DFT results

r2SCAN predicts that AlB2-type MgB2 [#191] has a cell volume per atom of 9.5 A^3/atom. In experiments on it, the volume is 9.68 Å³/atom (diffraction). r2SCAN gives FeB-type YPt [Pnma] (+2.4% uniaxial strain along [001]) a cell volume per atom of 22.2 A^3/atom. WC predicts that orthorhombic Nb2HfPb3O9 [#65] ((001) in-plane biaxial strain of -0.5%) has a cell volume per atom of 13.5 A^3/atom. PBEsol predicts that orthorhombic Ti3TaSi4 [#47] (3 GPa) has a cell volume per atom of 14.3 A^3/atom. PBE+D3(BJ) gives Al3PAs2 [I-4m2] a cell volume per atom of 21.9 A^3/atom. PBEsol gives trigonal AlZrHfN3 [#156] a cell volume per atom of 10.6 A^3/atom. rigid-ion Morse (force field) predicts that orthorhombic Zn6MgO7 [#44] has a cell volume per atom of 11.7 A^3/atom. PBE+U predicts that EuRuAl3 [P4/mmm] has a cell volume per atom of 18.8 A^3/atom.